formula	symmetry	case	method	ionisation energy [eV]	expt.
In2GaAsSb2	I-4m2	(100) surface, 8.8 Å film	HSE06	4.9	-
(110)-oriented Ga2GeTe surface	No. 122	12.6 Å film	r2SCAN	4.8	-
SnGe3	I-42d	(110) surface, 10.4 Å film, hydrogen-capped	r²SCAN+D3(BJ)+SOC	4.5	-
PbMn2I6	No. 12	2D slab, 1 layer	HSE12s	6.7	-
SrCu2Se2	P-3m1	(11-20) surface, 8.2 Å film	PBEsol	3.7	-
β-cristobalite-type GeO2	I-42d	(110) surface, 5.4 Å film	LDA	8.1	-
(100)-oriented Ba2TbNbO6 surface	No. 87	8.9 Å film	HSE06	5.9	-
(110)-oriented CsTiSeS2 surface	No. 2	13.7 Å film	LDA	4.3	-
CdHg2STe2	Imm2	(100) surface, 4.5 Å film	rev-vdW-DF2	5.1	-
ZrS2	P21/m	(100) surface, 4.8 Å film	optB88-vdW	6.2	ZrS2 (P-3m1): ionisation energy 6.9 eV (single crystal, (001) face, photoemission threshold)
(110)-oriented Cs5AgBr4 surface	No. 139	10.8 Å film	r2SCAN	3.6	-
(010)-oriented Pb5S3Te2 surface	No. 166	8.7 Å film	HSE06	4.9	-